Computed values

In experiments on TaNi2 (I4/mmm), the volume is 13.11 Å³/atom (diffraction). MACE-MPA-0 (machine-learned potential) predicts that orthorhombic Ta-Ni compound TaNi2 (Cmmm) has a volume of 13.1 Å³/atom.

When unstrained HgS (F-43m) is measured, the volume is 25.05 Å³/atom (diffraction). PBEsol gives beta-HgS (F-43m) (+1% biaxial strain in the (001) plane) a volume of 25.6 Å³/atom.